First-principles data

| formula | symmetry | system | theory | result | measured |
|---|---|---|---|---|---|
| BeGeAs2 | I-42d | (100) surface | r2SCAN+rVV10 | E_surf 1.13 J/m² | - |
| CsAg3Se2 | C2/m | - | r2SCAN+rVV10 | ρ_calc 6.65 g/cm³; E_compound − E_competing phases -20 meV/atom; cohesive energy of the solid 3.15 eV per atom | - |
| AgAu7 | Fm-3m | - | r2SCAN, with independent particles | film k at 193 nm 1.22; 193 nm refractive index (RI) of the film 1.63; layer thickness d (OD = 3, λ = 193 nm) 88 nm | - |
| bismuth telluride iodide (BiTeI) | P3m1 | - | HSE06 | computed VBM–CBM gap 1.72 eV | band gap = 0.36 eV (trigonal polar layered, optical spectroscopy) |
| monazite-type bismuth(III) phosphate | P21/c | element: O, hole: whole | r2SCAN, with a whole hole | energy of the first inflection in the oxygen K-edge XANES in the full core-hole (FCH) approximation 533.4 eV; O K-edge first-peak energy with a full core hole 534.1 eV; O K-edge XANES first-peak cross section (full core hole) 0.964 Mb; O K-edge XAS energy at maximum intensity, E_max (FCH) 537.0 eV | - |
| Sn2Te3 | R-3m | - | Boltzmann equation in r2SCAN+rVV10 | fraction of the phonon thermal conductivity carried by interband tunneling at 300 K (r2SCAN BTE) 4.22 %; mode-averaged phonon linewidth normalized by frequency at 300 K in r2SCAN with van der Waals corrections 2.0 % | - |
| Ba4PtO6 | R-3c | - | r2SCAN | ρ_calc 7.25 g/cm³; E_compound − E_competing phases -27 meV/atom; cohesive energy of the solid 5.17 eV per atom | - |
| SrPbO2 | P21/c | - | HSE06 | computed VBM–CBM gap 2.27 eV | - |
| MgCd2Te3 | Cc | - | r2SCAN+rVV10 | lattice thermal conductivity along the a axis at 300 K from the Boltzmann transport equation with r2SCAN 3.64 W/m-K; κL along b at 300 K (r2SCAN, phonon BTE) 3.28 W/m-K; lattice thermal conductivity κL in the c direction at 300 K from the phonon BTE with the r2SCAN functional 3.59 W/m-K; mean free path above which phonons carry half of the heat at 300 K (Boltzmann transport, r²SCAN) 172.9 nm; direction-averaged phonon thermal conductivity of the isotopically pure crystal at 300 K from the Boltzmann transport equation with r2SCAN 3.51 W/m-K; Γ_4ph/Γ_total of heat-carrying phonons at 300 K (r2SCAN, BTE) 25.3 % | - |
| Hf3CoGe3 | C2/m | - | r2SCAN | ρ_calc 11.43 g/cm³; E_compound − E_competing phases 4 meV/atom; cohesive energy of the solid 5.73 eV per atom; D(EF) 0.39 per eV per atom | - |
| Nb3Te2 | I4/mmm | - | r2SCAN+rVV10 | E_f -0.42 eV per atom | - |
| Bi5Rh2O12 | C2/m | - | r2SCAN | bulk modulus B 138 GPa | - |